Calculated properties

Calculations on Y₂CuInO₅ (space group P3m1, no. 156) with r²SCAN+rVV10 yield a mean atomic volume of 13.6 Å3/atom.

With SevenNet-0 (machine-learned potential), we obtain for Al₂PAs (space group P4̄m2, no. 115) a mean atomic volume of 22.1 Å3/atom.

Calculations on UFeSn (space group P6̄2m, no. 189) with r2SCAN meta-GGA (remark: doubtful) yield a mean atomic volume of 20.1 Å3/atom.

With r2SCAN meta-GGA, we obtain for B1 ScN (+0.5% biaxial strain in the (001) plane) a mean atomic volume of 11.6 Å3/atom. When unstrained ScN (Fm-3m) is measured, the volume is 10.94 Å³/atom (diffraction).

With PET-OMAD-S (machine-learned potential), we obtain for MgScPt₄Si₂ (space group Amm2, no. 38) a mean atomic volume of 15.5 Å3/atom.

Calculations on Al₂WO₆ (space group P3̄1m, no. 162) with r2SCAN meta-GGA yield a mean atomic volume of 9.3 Å3/atom.

With DFT (PBEsol), we obtain for parkerite-type Pd₃Bi₂Se₂ a mean atomic volume of 21.3 Å3/atom.

With r2SCAN meta-GGA, we obtain for CrRu₃ (space group Pm3̄m, no. 221) (+1.6% uniaxial strain along [001]) a mean atomic volume of 13.2 Å3/atom.